Simulation summary

[GGA-PBE] zinc-blende BP [F-43m], +2.25% biaxial strain in the (001) plane: lowest optical phonon frequency at Γ (imaginary shown as negative) = 769.1 cm-1, ε∞ (isotropic average) = 9.205 [experimental value: unstrained BP (zinc-blende, F-43m): electronic permittivity 8.2]
[r2SCAN meta-GGA] wurtzite gallium(III) antimonide, -1.2% [11-20] uniaxial strain: total energy per atom referenced to zero strain = 1.287 meV/atom, σ_uniaxial (tensile > 0) = -1.147 GPa
[PW91] wurtzite Si₀.₅Ge₀.₅ [P6₃mc, No. 186], -0.75% [1-100] uniaxial strain: lowest optical phonon frequency at Γ (imaginary shown as negative) = 70.80 cm-1
[GGA-PBE] ordered Cs₀.₅Na₀.₅F [P4/mmm, No. 123] (remark: without LO-TO splitting): top zone-centre optical mode = 242 cm-1
[HSE06@PBE] PdPtSe₃S [P2₁, No. 4], -3% [010] uniaxial strain: computed Eg (direct) = 1.644 eV
[MACE-MPA-0+D3(BJ) (machine-learned potential)] AgNO3 [R3c], +1% uniaxial strain along [0001] (remark: doubtful: it relaxed to a cell whose proportions differ from the given one's by over 8%): total energy per atom referenced to zero strain = 0.118 meV/atom, σ_uniaxial (tensile > 0) = 0.296 GPa
[PET-MAD-S 1.6+D3(BJ) (machine-learned potential)] LaOBiS₂ [P4/nmm, No. 129], +1.5% [110] uniaxial strain: lowest optical phonon frequency at Γ (imaginary shown as negative) = -50.16 cm-1
[GGA-PBEsol] Sc₂LuF₉ [Cmmm, No. 65]: bulk modulus B0 = 92 GPa
[GGA-PBE] BiNi₂Y₅ [I4/mcm, No. 140]: magnetic moment per atom = 0.00 Bohr magnetons per atom
[GGA-PBEsol] ordered HfW₀.₅Mo₀.₅N₂ [C2/m, No. 12], uniaxially strained by +2.4% along [010], zero transverse strain: N(E) within ~0.2 eV of EF = 0.262 states/eV per atom, total energy per atom referenced to zero strain = 9.478 meV/atom, σ_uniaxial (tensile > 0) = 11.73 GPa
[GGA-PBE] orthorhombic tridymite (SiO2) [C2221], -1% biaxial strain in the (001) plane: unit-cell edge length a = 4.984 angstrom, unit cell dimension b = 8.813 angstrom, cell length c = 8.415 angstrom, calculated density = 2.159 g/cm^3, nearest-neighbor distance averaged over all atoms = 1.630 angstrom, min. O–1NN distance = 1.625 angstrom [experimental value: SiO2 (C2221): a = 5.034, b = 8.755, c = 8.212 Å (diffraction, on the paper's own axes); unstrained SiO2 (α-tridymite, C2221): density 2.26 g/cm³]
[SevenNet-l3i5 (machine-learned potential)] CoNiF4 [P21/c], -2.25% uniaxial strain along [010], other dimensions held: total energy per atom referenced to zero strain = 2.357 meV/atom, σ_uniaxial (tensile > 0) = -2.840 GPa
[GGA-PBEsol] Pb2BiTaO6 [Amm2], -0.5% biaxial strain in the (001) plane: computed energy gap = 1.43 eV
[DFT-LDA] KNaFeF4 [I4mm], +2% uniaxial strain along [001]: maximum spin magnetic moment on a single atom = 3.487 μ_B
[MACE-MPA-0 (machine-learned potential)] ordered Sn₁.₅Ge₀.₅SiN₄ [Pm, No. 6], (100) in-plane biaxial strain of -1%: atomic volume = 13.6 Å³ per atom
[MACE-MPA-0 (machine-learned potential)] HfWO₄ [Cmmm, No. 65] (remark: doubtful: it relaxed to a cell whose proportions differ from the given one's by over 8%): atomic volume = 12.7 Å³ per atom